Calculated properties

[r2SCAN] LiVIrIn (F-43m): atomic volume = 14.8 Å3/atom
[r2SCAN with independent particles and G0W0's gap] orthorhombic CaTiO₃ (Pnma), gap: G0W0, wavelength: 589, thickness: 500: polarization anisotropy of the absorption onset = 0.01 eV, optical absorption coefficient α at 589 nm = 0.00 per μm, high-frequency dielectric constant ε_∞ in the independent-particle approximation = 4.83, Abbe number V_d = 22.0; vs measured: electronic permittivity = 6 (300 K)
[r2SCAN+rVV10] zincblende InSb: atomic volume = 34.8 Å3/atom; vs measured: volume = 34.12 Å³/atom (diffraction)
[r2SCAN] Sr2RuIr4B4 (Fmmm): E_form = -0.56 eV per atom
[r2SCAN] La₃Pb (Pm-3m): atomic volume = 32.9 Å3/atom
[r2SCAN] Nb2Zn3Ga3 (R-3m): formation energy with respect to competing phases = 39 meV atom⁻¹, density of states at the Fermi level = 0.29 per eV per atom
[r2SCAN] CsSrAsO4 (Cmcm): atomic volume = 18.1 Å3/atom
[PBEsol] PtOsO₄ (Cmmm): ρ(300 K) for 8 nm × 8 nm wire = 72.9 μΩ-cm